CaGaIrO6Sr (space group Cm, no. 8), ε_[001] = +1%, uniaxial | r²SCAN | magnetic moment 0.2 μ_B/atom
BaCeFeO6Sr (space group F-43m, no. 216) | GGA-PBEsol | magnetic moment 0.2 μ_B/atom
Ga2MnNi3 (space group P-3m1, no. 164), UUD spin structure | OFR2 | magnetic moment 0.2 μ_B/atom
BrErSe (space group Pmmn, no. 59) | HSE06+D3(BJ) (remark: not the ground state) | magnetic moment 1.0 μ_B/atom
Cr2FeTe4 (space group C2/m, no. 12) | optB88-vdW | magnetic moment 0.9 μ_B/atom
MnCo2Sn (space group Fm-3m), +1.5% biaxial strain in the (111) plane | HSE | magnetic moment 1.6 μ_B/atom [experiment: unstrained MnCo2Sn (Fm-3m): saturation moment per atom = 1.225 μB (polycrystal, 4.2 K, magnetisation at 70 kOe)]
MnB2 (space group P6/mmm) | MS0 | magnetic moment 0.0 μ_B/atom [experiment: saturation moment per atom = 0.0833 μB (AlB2 type, bulk magnetic measurements)]
GdMnSi (space group P4/nmm, no. 129) | r²SCAN | magnetic moment 3.2 μ_B/atom [experiment: saturation moment per atom = 1.7 μB (PbFCl type, 77 K, magnetisation)]
Br4LiV (space group P2/m, no. 10), parallel spin configuration | r²SCAN+rVV10 | magnetic moment 0.3 μ_B/atom
wolframite-type MoNiO4 (space group P2/c, no. 13), UUD spin structure | HSE | magnetic moment 0.1 μ_B/atom
Pt2Ni3CoAl6 (space group Amm2) | rev-vdW-DF2 | magnetic moment 0.0 μ_B/atom
PtS4V (space group Cm, no. 8), UUD spin structure | rev-vdW-DF2 | magnetic moment 0.0 μ_B/atom
Cs2F6Mn (space group P-3m1, no. 164), biaxial ε_∥ = +2%, (0001) plane | B1WC | magnetic moment 0.3 μ_B/atom
CrO6RbTe (space group P312, no. 149), at 5 GPa | r²SCAN | magnetic moment 0.1 μ_B/atom
CoO6Sr2U (space group Fm-3m, no. 225) | LDA (VWN) | magnetic moment 0.2 μ_B/atom
Cu4Ti3 (space group I4/mmm, no. 139) | OFR2 | magnetic moment 0.1 μ_B/atom
Cr2HfIn (space group P4/mmm, no. 123) | GGA-PBEsol (remark: not the ground state) | magnetic moment 1.1 μ_B/atom
Na2CoSe2 (space group Ibam), spins parallel | BEEF-vdW | magnetic moment 0.6 μ_B/atom
Hf6MnPd4Ti (space group I4mm, no. 107), shear strain of +4.5% between the [110] and [001] directions | r²SCAN (remark: not the ground state; doubtful) | magnetic moment 0.2 μ_B/atom
Al2CoNb (space group I4/mmm, no. 139), antiferromagnetic order between adjacent (110) planes | GGA-PBEsol | magnetic moment 0.0 μ_B/atom
Co2Fe2Si (space group R-3m, no. 166) | PBEsol+SOC | magnetic moment 1.4 μ_B/atom
Cu3Ti2 (space group I4/mmm, no. 139), biaxial ε_∥ = -1%, (001) plane | GGA-PBEsol | magnetic moment 0.2 μ_B/atom
Co2Fe5Ni5 (space group C2/m) | GGA-PBEsol | magnetic moment 1.6 μ_B/atom
Co3MnSc2 (space group P-3m1, no. 164), same cell size and shape as Sc2MnRh3 | GGA-PBEsol | magnetic moment 0.8 μ_B/atom
CrPt2In (space group P4/mmm), -2.4% biaxial strain in the (001) plane | r²SCAN | magnetic moment 0.0 μ_B/atom
B2Fe2Pt (space group P4/mbm, no. 127), same cell size and shape as Fe2NiB2 | HISS | magnetic moment 1.1 μ_B/atom
L12 Fe3Ge | GGA-PBEsol | magnetic moment 1.6 μ_B/atom [experiment: saturation moment per atom = 1.65 μB (cubic L1_2 (ε1), 0 K)]
VAu3 (space group P63/mmc) | r²SCAN (remark: not the ground state) | magnetic moment 0.8 μ_B/atom
Mn3N2 (space group I4/mmm, no. 139), ε_[001] = +3%, uniaxial | r²SCAN (remark: not the ground state) | magnetic moment 1.8 μ_B/atom
Fe6GeO8 (space group Fm-3m, no. 225), at 6 GPa | PBEsol+SOC | magnetic moment 0.8 μ_B/atom
Ni2Mo3O8 (space group P63mc), +2% uniaxial strain along [0001], other dimensions held | r²SCAN (remark: doubtful: a label or description may not fit the structure that was computed) | magnetic moment 0.3 μ_B/atom
Cr2Ga2La (space group I4/mmm, no. 139) | GGA-PBEsol | magnetic moment 0.0 μ_B/atom